MgZnO2 (P3m1), (11-20) surface, 8.2 Å film
functional: DFT (PBEsol)
valence band maximum below the vacuum level: 5.7 eV

zircon-type scandium(III) phosphate
functional: MACE-MPA-0 (machine-learned potential)
cell volume per atom: 11 Å³/atom
experiment: volume = 10.43 Å³/atom (diffraction)

trigonal ordered Mg$_{0.25}$Zn$_{0.75}$O (P3m1), substitutional La impurity at the Mg site (LaMg), 1/4 substitution
functional: DFT (r2SCAN)
lattice parameter a: 3.322 Å
cell parameter along the c axis: 10.45 Å
⟨d⟩ from the doped site to its 4 NNs: 2.241 Å
change in average atomic volume: 5.227 %

titanium(II) oxide (TiO), slab model of the (11$\bar{2}$0) surface, thickness ≈ 8 Å, Sn substituted for the outermost Ti
functional: DFT (PBEsol)
DOS near E$_F$ (about ±0.2 eV): 0.494 states/eV per atom

hexagonal ordered LaPt$_2$Ga$_{1.5}$Al$_{1.5}$ (P6/mmm)
functional: DFT (PBEsol)
cell volume per atom: 18 Å³/atom

AlGa$_5$Se$_5$S, 2D slab
functional: PBE0@PBE
theoretical bandgap: 3.7 eV

trigonal SnSi$_5$ (P3m1)
functional: MACE-MPA-0 (machine-learned potential)
cell volume per atom: 23 Å³/atom

triclinic HfZr$_2$SnO$_8$ (P$\bar{1}$)
functional: SevenNet-l3i5 (machine-learned potential)
cell volume per atom: 13 Å³/atom

trigonal CoRhAl (P3m1)
functional: AM05
cell volume per atom: 13 Å³/atom

AuInSn (I4mm), (110) surface, 9.3 Å film
functional: DFT (PBE)
theoretical bandgap: 0.0 eV

cubic ordered Ga$_{0.75}$Al$_{0.25}$N (P$\bar{4}$3m)
functional: hybrid DFT (HSE06)
theoretical widest band gap in the vicinity of the Fermi level: 3.654 eV
theoretical E$_{gap}$ (HOMO-LUMO): 3.654 eV
experiment: Ga0.75Al0.25N (alloy): optical gap = 4.2 eV (film, nanostructure, 10 K, approximate absorption edge, waveguide layer in GaN quantum dot heterostructure, photoluminescence excitation)

ZnSiN2 (Cm), Au substituting for Zn, under +3% of biaxial strain in the (11-20) plane (on the ordered crystal's own axes), 25% Au
functional: PBE+U
total spin moment m$_s$ of the cell: 1 Bohr magnetons
largest on-site spin moment: 0.183 Bohr magnetons

Cd2HgSTe2 (Imm2), (010) surface, 8.9 Å film
functional: DFT (LDA)
theoretical bandgap: 0.7 eV

Ge3SSeTe (P3m1), (11-20) surface, 6.0 Å film
functional: DFT (PBE)
E$_{vac}$ − E$_{CBM}$: 4.1 eV

hcp copper (P6$_3$/mmc), (11$\bar{2}$0) facet, d$_{slab}$ = 7.7 Å
functional: DFT (PBE)
surface energy: 1.5 J/m²
experiment: Cu (Fm-3m): mean surface energy = 1.67 J/m² (solid-vapour, used for boundary data at 1065 C)

monoclinic ordered Na$_{0.5}$Li$_{0.5}$AlO$_2$ (C2/m), (010) facet, d$_{slab}$ = 5.7 Å
functional: HSE06@PBE
theoretical bandgap: 5.2 eV

manganese ditelluride (MnTe$_2$), slab model of the (001) surface, thickness ≈ 8 Å, Ti substituted for the outermost Mn
functional: DFT (r2SCAN)
largest on-site spin moment: 3.542 Bohr magnetons

In3GaS6 (R3)
functional: hybrid DFT (HSE06)
theoretical widest band gap in the vicinity of the Fermi level: 1.496 eV
theoretical E$_{gap}$ (HOMO-LUMO): 1.496 eV

α-quartz silicon(IV) oxide (P3$_2$21), (0001) facet, d$_{slab}$ = 11.0 Å
functional: PBE+D3
theoretical minimum direct band gap: 3.642 eV
experiment: bulk SiO2 (P42/mnm): optical gap = 8.75 eV (single crystal, 290 K, optical absorption threshold)

rhombohedral zinc tin nitride (ZnSnN$_2$) (R3m)
functional: DFT (PBE)
lattice parameter a: 3.425 Å
cell parameter along the c axis: 16.63 Å

cubic Laves phase ZrFe$_2$, substitutional Ta impurity at the Zr site (TaZr), Ta doping level: 25%
functional: DFT (PBEsol)
lattice parameter a: 6.886 Å
⟨d⟩ from the doped site to its 16 NNs: 2.872 Å
change in average atomic volume: -2.108 %

monoclinic ordered Sn$_{0.25}$Si$_{0.75}$O$_2$ (P2)
functional: DFT (PBE)
remark: doubtful: it includes the strain energy of another functional's geometry
formation energy from the elements: -2.2 eV per atom

baddeleyite-type hafnium(IV) oxide, (001) facet, d$_{slab}$ = 7.8 Å
functional: HSEsol
remark: doubtful: the cells may differ in a second way, such as a distortion that only some of them made, so their differences needn't come from the stated change
theoretical bandgap: 5.7 eV
experiment: bulk HfO2 (monoclinic, P21/c): band gap = 5.8 eV

Cd3F2Br4 (I4/mmm), (100) surface, 7.9 Å film
functional: DFT (LDA)
valence band maximum below the vacuum level: 7.1 eV